Computed values

Compound & Space group & System & Functional & Remark & Result & experiment \\
\hline
sodium vanadium fluoride (Na₂VF₆) & P3̄m1 & - & PBE & - & density of states within about 0.2 eV of the Fermi level 0.658 states/eV per atom; spin polarisation near the Fermi level 100 %; largest spin moment on one atom 0.963 μB & - \\
Rb₂BrCl & P4/mmm & - & GW (G₀W₀@LDA) & - & theoretical band gap 6.83 eV & - \\
Sr2CdTeO6 & C2/m & - & PBE0@PBE & - & theoretical band gap 3.96 eV & Sr2CdTeO6 (P21/c): band gap = 3.8 eV (powder, diffuse reflectance) \\
Ti₄MoCN₄ & Imm2 & +0.75% [010] uniaxial strain & PBE & - & volume 9.8 Å³ per atom & - \\
SbBiN₂O & Cc & - & r²SCAN & - & theoretical smallest direct gap 0.757 eV & - \\
tungsten oxide (WO₂) & P6₃/mmc & - & LDA & - & volume 11.1 Å³ per atom & WO2 (P21/c): volume = 11.09 Å³/atom (diffraction) \\
strontium hafnium manganese oxide (Sr₂HfMnO₆) & P4/mmm & +3% [100] uniaxial strain & PBE & not the ground state; doubtful & density of states within about 0.2 eV of the Fermi level 0.183 states/eV per atom; spin polarisation near the Fermi level 81.27 % & - \\
Ge₂Sb₂Se₂Te₃ & Cm & - & PBEsol & - & energy of formation -0.11 eV per atom & - \\
Si3H & P-3m1 & +2% biaxial strain in the (0001) plane & rev-vdW-DF2 & - & energy relative to the unstrained cell 8.092 meV/atom; mean in-plane stress, positive in tension 3.532 GPa & - \\
TaNbWC3 & P3m1 & - & r²SCAN & - & lattice constant a 3.139 Å; lattice constant c 7.679 Å; density 12.51 g/cm³; mean distance to the nearest neighbour 2.207 Å & - \\
rubidium silver oxide (RbAgO) & I4/mmm & under biaxial strain of -1% in the (001) plane & HSE06@PBE & - & theoretical band gap 3.02 eV & - \\
GeSb₂Te₄ & - & ultrathin sheet, uniaxial ε = +1% along the shortest lattice translation & PBE & - & ionization potential 4.95 eV & - \\
indium gallium phosphide (In₂GaP₃) & Imm2 & - & MACE-MPA-0 (machine-learned potential) & - & volume 24.7 Å³ per atom & - \\
copper thallium selenide (CuTl₅Se₈) & P4̄2m & - & PBEsol & - & density 7.200 g/cm³; mean distance to the nearest neighbour 2.571 Å; lattice constant a 5.863 Å; lattice constant c 11.52 Å; mean distance from the Tl site to its 4 nearest neighbours 2.690 Å & - \\
CsCl-type ScCu & - & - & r²SCAN & - & bulk modulus 96 GPa & - \\
SiGe₅N₈ & I4̄ & under biaxial strain of +2% in the (001) plane & HSE06@PBE & - & theoretical smallest direct gap 3.203 eV & - \\
titanium oxide (TiO₂) & P3₂21 & - & LDA & - & energy of formation -3.23 eV per atom & TiO2 (phase not stated): formation enthalpy = -3.264 eV/atom (298 K) \\
Hf₂TiSiO₈ & Cmm2 & under biaxial strain of +1% in the (100) plane & PET-OMat-S (machine-learned potential) & - & volume 11.1 Å³ per atom & - \\
Zn₂Hg₂S₃Se & Pmm2 & - & PBE & - & theoretical band gap 0.27 eV & - \\
zirconium molybdenum nitride (ZrMoN₂) & P3̄m1 & ordered P3̄m1 structure with 8% unlike-atom pairs & r²SCAN & - & density of states within about 0.4 eV of the Fermi level 0.430 states/eV per atom; energy relative to the P3m1 order 11.40 meV/atom & - \\
cadmium manganese telluride (CdMn₃Te₄) & P3̄m1 & +3% [112̄0] uniaxial strain & PBE & not the ground state & volume 24.9 Å³ per atom & - \\
W6HgSiSe6 & P-6 & - & WC & - & theoretical band gap 0.00 eV & - \\
Cs₂Ge₂Br₃I₃ & Cm & - & PBEsol & - & hole mass (harmonic mean over directions) 0.054 m_e & - \\
barium calcium titanium oxide (BaCaTi₂O₆) & Imm2 & under biaxial strain of +2% in the (001) plane & PBEsol & - & lattice constant a 5.670 Å; lattice constant b 7.958 Å; lattice constant c 5.575 Å; density 4.873 g/cm³; mean distance to the nearest neighbour 2.027 Å; shortest distance from O to its first shell of neighbours 1.866 Å & - \\